Computed values

Formula  Space group  Method  Volume [Å³/atom]  observed
AgCd2GaS4  Pmn21  HSEsol  22.8  volume 23.30 Å³/atom (293 K, diffraction)